DFT results

half-Heusler TiPdSn (space group F-43m) by PBE => total magnetic moment per atom 0.00 μB/atom
AsSeI (space group P2_1/c) by r2SCAN+D4 => mean atomic volume 30.9 Å³/atom [experimental value: volume = 30.09 Å³/atom (diffraction)]
CuCrCl4 (space group P4/mmm) by r2SCAN => magnetization μ_0M (r2SCAN) 0.00 T
Sc3Cu3Sb4 (space group I-43d) by the Wannier-Mott model (on r2SCAN's masses and permittivity) => calculated exciton binding energy included in the optical gap 0.01 eV